First-principles data

K2NbO6Ta [P4/mmm] by HSE06@PBE → theoretical E_gap 3.59 eV; vs expt.: KTa0.5Nb0.5O3 (alloy): band gap = 3.6 eV
AlNbO4 [P-421m] by DFT-HSE06 → theoretical E_gap 4.25 eV
Ba2FeNbO6 [P4/mmm] by AM05+U (remark: not the ground state) → theoretical E_gap 0.00 eV
ordered Ti0.5Zr0.5Te2 [P2/m], uniaxial strain ε = +2.4% along [010] by DFT (LDA) → theoretical E_gap 0.00 eV
Al8P7As [R3] by DFT-PBE → theoretical E_gap 0.90 eV
In3Te4 [Fd-3m] by DFT-PBE → theoretical E_gap 0.00 eV
Al6TaTi [Cmmm], +3% (001) biaxial strain by DFT (LDA) → theoretical E_gap 0.00 eV
wurtzite CuCl [P63mc], +1% biaxial strain in the (0001) plane by DFT-PBE → theoretical E_gap 0.52 eV; vs expt.: unstrained CuCl (F-43m): band gap = 3.31 eV
ordered InSe0.5S0.5 [P-3m1] by r2SCAN+D3(BJ) → theoretical E_gap 0.96 eV
CdLa2Se4 [I-42d] by DFT-HSE06 → theoretical E_gap 1.93 eV
AlO3Sc perovskite, +1.5% (010) biaxial strain by DFT-HSE06 → theoretical E_gap 6.36 eV
Sn2TiTaO6 [Pmm2], +2% biaxial strain in the (001) plane, other dimensions held by DFT-r2SCAN → theoretical E_gap 0.00 eV
GeHfO4 [P-4m2] by DFT-HSE06 → theoretical E_gap 2.47 eV
Li2SrNb2O7 [I4/mmm], +0.5% uniaxial strain along [001] by HSE06@PBE → theoretical E_gap 3.49 eV
CsKAgInCl6 [P42/mmc] by HSE06@PBE → theoretical E_gap 1.42 eV
IInPTa, 2D form by HSE03 → theoretical E_gap 0.00 eV
AsCuZn [F-43m], -1% (001) biaxial strain by DFT-PBEsol → theoretical E_gap 0.00 eV
AlGa2InO6 [Cm], +1.5% biaxial strain in (001), no Poisson relaxation by HSE06@PBE → theoretical E_gap 3.87 eV
TaNbWC3 [P3m1], -2.25% uniaxial strain along [0001] by DFT (LDA) → theoretical E_gap 0.00 eV
C3Hf2N2NbZr2 [Imm2], -1.5% (100) biaxial strain by DFT-r2SCAN → theoretical E_gap 0.00 eV
HfZr3S2Se6 [Pm] by HSE03 (remark: doubtful: the step to a band edge, which was taken from another method's bands, may not hold here) → theoretical E_gap 0.69 eV
Mg2CrMoO8 [Amm2] by DFT (LDA) → theoretical E_gap 2.59 eV
ordered Hf0.5Zr0.5Se2 [P-3m1] by DFT-HSE06 → theoretical E_gap 0.75 eV
CaF2 [Fm-3m] by GW (G0W0 from PBE) → theoretical E_gap 10.64 eV; vs expt.: band gap = 12.5 eV
O2Ti [P42/nmc] by DFT-HSE06 → theoretical E_gap 3.99 eV; vs expt.: O2Ti (phase not stated): band gap = 3.2 eV (bulk)
AgSbOSe [P3m1] by DFT-r2SCAN → theoretical E_gap 0.00 eV
V2ReRu [Fm-3m] by MS2 → theoretical E_gap 0.00 eV
NbO6ScSr2 [P4/mmm] by DFT-PBE → theoretical E_gap 0.84 eV
Na2ZnSiO4 [C2221] by DFT-PBE → theoretical E_gap 3.29 eV
In2AsSb [P3m1], +2% biaxial strain in the (0001) plane by DFT-PBE → theoretical E_gap 0.00 eV; vs expt.: InAs0.50Sb0.50 (alloy, zinc blende, F-43m): band gap = 0.11 eV (film, 5 K, magneto-infrared transmission)
CGeSi6 [Cm], -3.6% biaxial strain in (100), no Poisson relaxation by rSCAN → theoretical E_gap 0.00 eV
Cd3Mg3SSe5 [P3m1] by HSEsol → theoretical E_gap 1.93 eV